Within PBEsol, a slab model of the (10$\bar{1}$0) surface of NiZnSn$_2$ (thickness of about 7 Å, with substitution of the outermost Sn by Ge) (remark: doubtful) is found to have an electronic density of states near the Fermi level (within about 0.2 eV) of 0.417 states/eV per atom.
Within AM05, Zn$_\text{Al}$ (next to 4 P) in ordered In$_{0.5}$Al$_{0.5}$P$_{0.75}$As$_{0.25}$ (Pmm2, no. 25) (site fraction 1/8) (remark: doubtful: it includes the strain energy of another functional's geometry) is found to have a ΔE$_{sub}$ of 1.2 eV.
As measured, the (110) surface of InP (F-43m) has an ionisation energy of 5.69 eV ((110) face, photothreshold). The (110) surface of zinc-blende InP (F-43m) (4.2 Å film) was studied in PBE, where its ionization energy equals 5.4 eV.
The (110) surface of inverse Heusler Mn2RuSi (F-43m) (4.0 Å film) was studied in PBEsol, where its electronic density of states near the Fermi level (within about 0.2 eV) equals 1.159 states/eV per atom, its spin polarization near E$_F$ equals -21.64 % and its maximum atom-resolved spin moment equals 3.335 μB.
Al2PAs (P3m1) was studied in PBEsol, where its cell length a equals 3.937 Å, its unit cell dimension c equals 6.468 Å, its ρ$_{calc}$ equals 3.058 g/cc, its average nearest-neighbour interatomic distance equals 2.397 Å and its minimum interatomic distance equals 2.380 Å.
ordered In$_{0.5}$Ga$_{0.5}$S$_{0.5}$Se$_{0.5}$ (R3m, no. 160) was studied in PBE0@PBE, where its calculated minimum direct energy gap equals 1.641 eV.
The (100) surface of WMo4 (C2/m) (6.5 Å film) was studied in PBE, where its average nearest-neighbour interatomic distance equals 2.609 Å, its film thickness (nucleus to nucleus) equals 4.857 Å and its minimum interatomic distance equals 2.581 Å.
H$_\text{i}^{0}$ in L10 PtFe (P4/mmm, no. 123) (32-atom simulation cell, Pt-rich chemical potentials) was studied in BLYP (remark: not the ground state; doubtful: it includes the strain energy of another functional's geometry), where its formation enthalpy equals 0.9 eV.
The (110) facet of thorite (thorium silicate) (12.6 Å thick film) was studied in r2SCAN+D3(BJ)-ATM, where its calculated electronic band gap equals 4.8 eV.
The (110) surface of Sc4InN5 (I4/mmm) (6.8 Å film) was studied in revPBE, where its electron affinity χ equals 2.5 eV.
Na8Tl2ClF7Br2 (Pm) was studied in PET-MAD-S 1.6 (machine-learned potential), where its formation enthalpy equals -2.4 eV/atom.
Within PBE, V$_\text{Te}^{0}$ (next to 2 Ti and 1 Zr) in a sheet of ordered Zr$_{0.5}$Ti$_{0.5}$SeTe (supercell size: 36 atoms, reference: pure elements) is found to have a formation enthalpy of 1.3 eV.
A two-dimensional structure of ordered InTe$_{0.5}$Se$_{0.5}$ (P6$_3$mc, no. 186) (2L) was studied in LDA, where its hole conductivity effective mass (directional harmonic mean) equals 1.929 m_0.
ordered Hf$_{0.75}$Zr$_{0.25}$Se$_{0.75}$S$_{0.25}$Te (Cm, no. 8) was studied in PBE+D3(BJ), where its avg. distance from Se to its 3 NNs equals 2.671 Å and its avg. distance from S to its 3 NNs equals 2.539 Å.
A neutral Hg vacancy in CsCl-type MnHg (Pm-3m) (32-atom cell) was studied in PBE, where its mean outward relaxation of the nearest neighbours around the defect equals -0.088 Å and its maximum host-atom displacement equals 0.089 Å.
Within PBE, the (001) facet of CrB-type strontium monosilicide (6.1 Å thick film) is found to have a surface formation energy of 0.7 J m⁻².
Within PBEsol, a two-dimensional structure of VCoCr$_2$Cl$_{12}$ is found to have a magnetic moment per atom of 0.5 μB per atom.
Within PET-OMat-S (machine-learned potential), the (101) facet of RhCo$_2$Pt$_3$ (P4/mmm, no. 123) (5.3 Å thick film) is found to have a surface formation energy of 1.9 J m⁻².
The (010) facet of TiVSi$_4$ (Amm2, no. 38) (7.0 Å thick film) was studied in PBE, where its surface formation energy equals 1.8 J m⁻².
Within r²SCAN, the (100) facet of nickel disilicide (I4/mcm, no. 140) (8.2 Å thick film) is found to have an electronic density of states near the Fermi level (within about 0.2 eV) of 0.375 states/eV per atom.
A neutral Ta-on-Hf antisite in HfTaSi (Pnma) (24-atom cell, from the pure elements) was studied in PBEsol, where its formation enthalpy equals 0.4 eV.
Within PBE, CsI$_{2}$In (P-3m1, #164) is found to have a lowest ω$_{opt}$(Γ) (< 0 if imaginary) of 23.70 1/cm.
The (001) facet of α-manganese sulfide (Fm$\bar{3}$m, no. 225) (5.1 Å thick film) was studied in PBE (remark: not the ground state), where its surface formation energy equals 0.3 J m⁻².
Ni$_3$Sb$_4$ (C2/m, no. 12) was studied in PBEsol, where its cell volume per atom equals 18 Å^3/atom.
Within PBEsol, a neutral Mo vacancy in WMoN2 (P3m1) (36-atom cell, from the pure elements) (remark: doubtful) is found to have a formation enthalpy of 2.0 eV.
A slab model of the (110) surface of NiFe (film thickness ~9 Å, {100}-oriented with respect to the parent cubic axes) was studied in PBE, where its cell length a equals 3.555 Å, its b-axis lattice constant equals 3.576 Å, its average nearest-neighbour interatomic distance equals 2.478 Å and its thickness between the outermost atoms equals 7.058 Å.
The (100) facet of TiWO$_5$ (Pmn2$_1$, no. 31) (9.5 Å thick film) was studied in HSE03, where its calculated minimum direct energy gap equals 2.671 eV.
The (010) facet of PdNiGe (Amm2, no. 38) (16.6 Å thick film) was studied in MACE-MPA-0 (machine-learned potential), where its surface formation energy equals 1.4 J m⁻².
Within PBEsol, H$_\text{i}^{0}$ in body-centered cubic silver phosphate (32-atom host supercell) is found to have a maximum host-atom displacement of 0.280 Å.
Within PBEsol, a slab model of the (11$\bar{2}$0) surface of ordered Mg$_{0.5}$Zn$_{0.5}$O (roughly 8 Å in thickness, a {110} face of the cubic parent, outermost magnesium substituted with germanium) is found to have an average nearest-neighbour interatomic distance of 1.978 Å, a thickness between the outermost atoms of 6.187 Å and a substituent–host nearest-neighbor distance in the film of 2.010 Å.
The (100) facet of alpha-lead dioxide (Pbcn, no. 60) (10.1 Å thick film) was studied in PBEsol, where its surface formation energy equals 1.2 J m⁻².
When AlN (P63mc) is measured, the volume is 10.43 Å³/atom (diffraction). Within PBE, zinc-blende aluminum nitride is found to have a cell volume per atom of 11 Å^3/atom.